First-principles data

crystal, space group, system, theory, remark, result, experiment
Pt2AuH, P3m1, -, r²SCAN, -, density 18.77 g/cm³; E_coh 4.21 eV/atom; DOS at the Fermi level 0.387 per eV per atom, -
barium nitride hydride, No. 166, -, r²SCAN, -, net spin moment 0.00 μB per atom, -
NiAs-type PtPb, -, -, linear response in r²SCAN, -, λep (r2SCAN) 0.74, -
Li2Ge3ON4, No. 4, -, HSE06, -, computed E_gap 4.44 eV, -
CdCl2-type nickel iodide, -, -, r²SCAN+rVV10, -, separation ΔE between the top valence band and the next lower band at the hole band edge 0.00 eV; closest approach in energy of the next band to the lowest conduction band in the vicinity of the CBM 0.18 eV; minimum energy spacing between the highest and second-highest valence bands near the band edge 0.00 eV, -
Li4Ge4Te3Se3, No. 8, -, r²SCAN+rVV10, -, net spin moment 0.00 μB per atom, -
beta-lithium sulfate, -, -, "r²SCAN, of the electrons alone, at long wavelengths", -, optical index n 1.481; optical birefringence 0.008, "refractive index = 1.465 (at 589 nm, sodium D line), size of the birefringence = 0.01 (at 589 nm)"
NaBaP, No. 194, -, r²SCAN+rVV10, -, computed minimum direct band gap 1.15 eV, -
zirconium tritelluride, No. 11, -, r²SCAN+rVV10, -, E_form -0.83 eV/atom, -
BaCaAs2O7, No. 5, -, r²SCAN+rVV10, -, net spin moment 0.00 μB per atom, -
Mo6Be2C7, No. 160, -, PBEsol, -, PBEsol orientation-averaged coefficient of linear thermal expansion α at 300 K in the full quasiharmonic approximation 4.3 ppm/K; fraction of the positive thermal expansion canceled by negative-Grüneisen modes at 300 K (PBEsol) 0.0 %, -
In2IBr, P4/mmm, -, r²SCAN+rVV10, -, E_form -0.57 eV/atom, -
germanium dichloride, No. 62, -, rev-vdW-DF2, -, density 3.19 g/cm³; energy relative to competing phases -74 meV/atom, -
perovskite NaMoO3, -, -, r²SCAN, the magnetic order is undecided, largest atomic magnetic moment 0.09 μB; magnetization 0.03 T; abs(P(EF)) 5 %; min(E_non-FM) − EFM 1 meV per magnetic atom, -
Rb4OBr2, I4/mmm, -, "r²SCAN, Reuss's bound at 300 K", -, r2SCAN Reuss-averaged bulk modulus at 300 K 13 GPa, -
PbGa2S4, No. 79, -, DD-r²SCANH with spin-orbit coupling, -, computed E_gap 2.67 eV, "PbGa2S4 (Fddd): band gap = 2.85 eV (single crystal, 300 K, optical absorption)"
cesium tin fluoride, No. 63, -, r²SCAN+rVV10, -, volume per atom 22.8 Å3/atom, "CsSnF3 (P21/c): volume = 22.72 Å³/atom (296 K, diffraction)"
KTa2S4, No. 25, -, anisotropic Eliashberg theory in r²SCAN, -, anisotropic Eliashberg Tc (r2SCAN) 3.9 K, -
I-copper tungsten sulfide, -, -, r²SCAN+D4, -, conduction-band effective mass 1.48 m_e, -
ZnInGaO4, R3m, -, r²SCAN, -, density 6.39 g/cm³; energy relative to competing phases 22 meV/atom; E_coh 4.46 eV/atom, "ZnInGaO4 (amorphous): density = 5.9 g/cm³ (film, X-ray reflectivity)"
TiGe, No. 62, -, r²SCAN, -, energy relative to competing phases 36 meV/atom; DOS at the Fermi level 0.22 per eV per atom, -
MgScAlO4, No. 160, -, HSE06, -, computed minimum direct band gap 6.12 eV, -
Th2Al, No. 140, -, PBEsol, -, "phonon-limited electrical resistivity at 300 K in the lowest-resistivity direction 25.44 μΩ·cm; ratio of the largest to the smallest principal resistivity 1.78; phonon-limited electrical resistivity at 77 K from the Ziman formula 7.52 μΩ·cm; relative temperature coefficient of the electron-phonon resistivity, d(ln ρ)/dT, at 300 K 0.35 % per K; electron mean free time in the Drude model at 300 K 7.9 fs; plasma frequency (PBEsol) 4.16 eV", -
YRhP, No. 194, -, PBE, -, density 6.59 g/cm³; energy relative to competing phases 29 meV/atom; E_coh 5.72 eV/atom; DOS at the Fermi level 0.64 per eV per atom, -
V3CAs, Cmcm, compare: mixture, PBEsol, -, V0 (PBEsol) 11.73 Å3/atom; E_f (PBEsol) -0.596 eV/atom, volume = 12.21 Å³/atom (diffraction)
Rb2Au2Cd, Immm, -, r²SCAN, -, "phonon-limited electrical resistivity at 300 K in the lowest-resistivity direction 12.24 μΩ·cm; ratio of the largest to the smallest principal resistivity 4.92; electrical resistivity due to phonon scattering at 77 K, calculated with Ziman's formula and the r2SCAN functional 4.41 μΩ·cm; r2SCAN phonon-limited TCR at 300 K 0.34 % per K; r2SCAN Drude scattering time τ at 300 K 11.5 fs; Drude plasma frequency calculated with r2SCAN 4.77 eV", -
MgRh6Ir, No. 225, -, r²SCAN, -, hyperbolic window width ΔE 0.00 eV; C* 5; L* value 92; CIE a* -1; CIE 1976 colour parameter b* 5; smallest principal value of ħω_p 7.48 eV, -
ThBi3, Pm-3m, -, r²SCAN with the coupling to phonons, -, r2SCAN Sommerfeld coefficient 8.93 mJ/(mol K²), -
ThSbTe, No. 129, -, "PBEsol, at 300 K with vibrations", -, vibrationally corrected PBEsol equilibrium volume at 300 K 29.16 Å3/atom, -
rubidium tantalate, No. 148, -, r²SCAN, -, E_form -2.85 eV/atom, -
SrCd2P2, No. 164, -, DD-r²SCANH with spin-orbit coupling, -, minimum direct energy gap less the fundamental gap with the dielectric-dependent hybrid DD-r²SCANH 0.00 eV, -
BaSrBiTaO6, No. 4, "temperature: 300, carriers: holes, doping: 19", r²SCAN's bands with HSE06's correction to the gap (with spin-orbit coupling), -, computed electronic band gap Eg with SOC included 3.51 eV, -